Computed values

[HSE06] chalcopyrite ZnGeP₂ (space group I4̄2d, no. 122): volume = 20 Å³/atom; vs observed: volume 20.05 Å³/atom (diffraction)
[r2SCAN] tetragonal TiNbV₂N₄ (space group P4/mmm, no. 123), under biaxial strain of -2% in the (110) plane: lattice constant a = 2.980 Å, lattice constant c = 8.279 Å, density = 6.747 g/cm³, mean distance to the nearest neighbour = 2.041 Å, shortest distance from Ti to its first shell of neighbours = 2.027 Å, longest distance from Ti to its first shell of neighbours = 2.139 Å
[optB88-vdW] monoclinic Au₄Ni₃ (space group Cm, no. 8): density of states within about 0.2 eV of the Fermi level = 1.173 states/eV per atom, spin polarisation near the Fermi level = -54.35 %, largest spin moment on one atom = 0.315 μB
[r2SCAN] hexagonal Gd₂O₂S (space group P3̄m1, no. 164), under biaxial strain of +1.5% in the (112̄0) plane: net moment = 2.8 μB/atom
[rev-vdW-DF2] monoclinic Mn₂CrSe₆ (space group C2/m, no. 12): density of states within about 0.2 eV of the Fermi level = 0.449 states/eV per atom, spin polarisation near the Fermi level = 19.80 %, largest spin moment on one atom = 2.906 μB
[r2SCAN] Sr4Ni3Sb (space group Pmm2): density of states within about 0.2 eV of the Fermi level = 0.575 states/eV per atom
[HISS] Dy2CuGa (space group P4/mmm), -1.5% uniaxial strain along [001] (remark: not the ground state): net moment = 2.6 μB/atom
[HSE06] NbRh4Al5 (space group P4/mmm): calculated band gap = 0.0 eV
[HSE12] cubic K₄Ta₃NbO₁₂ (space group Im3̄m, no. 229): calculated smallest direct gap = 3.783 eV
[rev-vdW-DF2] orthorhombic TiMo₂TaTe₈ (space group Pmm2, no. 25): volume = 26 Å³/atom
[HSE06+BSE] Mg2GeO4 (space group Fd-3m): refractive index at 589 nm with excitons = 1.838; vs observed: refractive index 1.769 (powder, at 589 nm, grain immersion in white light)
[r2SCAN] orthorhombic VW₃O₈ (space group Pmmn, no. 59): volume = 11 Å³/atom